r²SCAN predicts that tetragonal TiZnAl6 (space group P4/mmm) has a ΔEf of -0.15 eV per atom. r²SCAN gives rhombohedral CaTaN2 (space group R-3m) a ΔEf of -1.42 eV per atom. Experimentally, it has a formation enthalpy of -643.7 kJ/mol (powder, high-temperature oxide melt drop solution calorimetry). r2SCAN+U predicts that triclinic VMoO5F (space group P-1) has a ΔEf of -2.17 eV per atom. HSE06+D3 predicts that rhombohedral PbSb2Te4 (space group R-3m) has a ΔEf of -0.21 eV per atom. r²SCAN gives trigonal Ca2MgHgS4 (space group P-3m1) a ΔEf of -1.62 eV per atom. r²SCAN predicts that rhombohedral BeAlAsTe (space group R3m) has a ΔEf of -0.53 eV per atom. r²SCAN predicts that rutile VO2 has a ΔEf of -2.62 eV per atom. Experimentally, it has a formation enthalpy of -713 kJ/mol (tetragonal). HSE06 gives tetragonal InGaTeO6 (space group P4_2nm) a ΔEf of -1.43 eV per atom.